Simulation summary

At the r²SCAN level, orthorhombic scandium selenide Sc2Se3 (#71) shows a theoretical smallest direct gap of 1.575 eV. As measured, Sc2Se3 (Fddd) has a band gap of 2.13 eV. According to SevenNet-l3i5 (machine-learned potential), Al2PAsO8 (Cmmm) has a formation energy of -2.11 eV per atom. At the GGA-PBEsol level, tetragonal potassium silver gallium sulfide KAgGa2S4 (#121) shows a theoretical smallest direct gap of 0.989 eV. At the HSE06 level, Mg2Cd3Se3Te2 (R3m) (-1.2% uniaxial strain along [0001]) shows a mean transverse strain of 0.350 %. According to HSE06, InTaO4 (Pnc2) has a theoretical smallest direct gap of 5.180 eV. According to r²SCAN, Na3HgF6 (R3) (at 8 GPa) has a change in volume of -13.19 %. According to r²SCAN, rhombohedral GaAl4P3As2 (#160) has a hole mass (harmonic mean over directions) of 0.296 m_e. According to HSE06, rhombohedral In3Al2P2As3 (#160) (-0.5% equibiaxial strain in (0001)) has a theoretical smallest direct gap of 1.241 eV, an energy relative to the unstrained cell of 0.582 meV/atom and a mean in-plane stress, positive in tension of -0.749 GPa. At the r2SCAN+D3(BJ)-ATM level, YMoO3 (Pnma) (+1.2% uniaxial strain along [001]) (remark: not the ground state) shows a largest spin moment on one atom of 1.905 μB. According to r²SCAN, MgGeZn2S2O2 (Pmm2) (remark: doubtful: the cell and its end members may not have kept one structure) has an energy of mixing from MgGeZn2O4 and MgGeZn2S4 in the Pmm2 structure of 46.56 meV/atom. At the rev-vdW-DF2+U level, monoclinic K2CrOCl5 (#8) (remark: doubtful) shows a hole mass (harmonic mean over directions) of 2.870 m_e. At the HSE06 level, hexagonal indium nickel telluride In2Ni2Te (#187) (remark: doubtful: it includes the strain energy of another functional's geometry) shows a formation energy of 0.01 eV per atom. At the GGA-PBEsol level, tetragonal TaRuNiCu intermetallic (#119) shows a formation energy of -0.16 eV per atom. At the r²SCAN level, Ta2GaSi (R3m) shows a density of states within about 0.2 eV of the Fermi level of 0.621 states/eV per atom and a mean Fermi velocity of 3.800 10⁵ m/s. At the MACE-MPA-0 (machine-learned potential) level, cubic MgLa2Zn intermetallic (#225) shows a bulk modulus of 39 GPa. According to HSE06+BSE, MgCaO2 (Pmmn) has a binding energy of the lowest direct exciton of 0.675 eV and a refractive index at 589 nm with excitons of 1.915. At the r²SCAN level, ScInAl2O6 (P-3m1) shows an electron effective mass of 0.46 electron masses. At the TASK level, trigonal GaAlAsSb (#156) (2 GPa) shows a theoretical band gap of 1.41 eV. At the HSE06 level, hexagonal CaCdSn intermetallic (#186) (using the SrCdSn cell parameters) shows a density of states within about 0.2 eV of the Fermi level of 0.070 states/eV per atom. At the HISS level, cubic ZrV4W intermetallic (#216) (remark: without LO-TO splitting) shows a highest zone-center phonon of 303 cm⁻¹. At the PET-OMat-S (machine-learned potential) level, rhombohedral ZnInAsSe (#160) shows a volume of 26.9 Å³ per atom. At the PET-MAD-S 1.6 (machine-learned potential) level, ZnAs2 (Pna21) shows a lowest optical phonon at the zone centre (negative if imaginary) of 58.19 cm⁻¹. According to GGA-PBEsol, ε-Cu3Sn (Pmmn) (-0.8% biaxial strain in the (001) plane) has a volume of 13.8 Å³ per atom. In the lab, unstrained Cu3Sn (Pmmn) shows a volume of 14.05 Å³/atom (diffraction). According to GGA-PBEsol, SrMgAg5 (I-4m2) has an elastic constant C33 of 129.0 GPa, an elastic constant C44 of 21.93 GPa, a Poisson's ratio (Hill average) of 0.340, a longitudinal speed of sound in a polycrystal of 3.698 km/s, a transverse speed of sound in a polycrystal of 1.820 km/s and an elastic Debye temperature of 224.2 K. At the HSE12s level, CrSi2-type TaGe2 (5 GPa) shows a lowest optical phonon at the zone centre (negative if imaginary) of 71.43 cm⁻¹. At the LDA level, orthorhombic Cd2HgZnSe3S (#25) (-1.2% equibiaxial strain in (001)) shows a volume of 24.9 Å³ per atom. According to HSE12s, rhombohedral cesium osmium fluoride CsOsF6 (#166) (applied [1-100]–[11-20] shear of +1.2%) (remark: without LO-TO splitting) has a highest zone-center phonon of 714 cm⁻¹. According to LDA, Ag2Cu2Sn (I4mm) (remark: doubtful: it relaxed to a cell whose proportions differ from the given one's by over 8%) has a formation energy of 0.10 eV per atom. According to SevenNet-0 (machine-learned potential), PdAl4Si (I41/amd) has a bulk modulus of 99 GPa. At the rSCAN level, rutile TaO2 shows a theoretical band gap of 0.00 eV. Experimentally, TaO2 (P42/mnm) has a band gap of 0.3 eV (film, spectroscopic ellipsometry). At the SCAN level, Sc3SnO (Pm-3m) shows a density of states within about 0.2 eV of the Fermi level of 0.955 states/eV per atom. At the HSE06+D3(BJ) level, rhombohedral zirconium selenide ZrSe2 (#166) (using the ZrS2 cell parameters) shows a density of states within about 0.2 eV of the Fermi level of 0.053 states/eV per atom.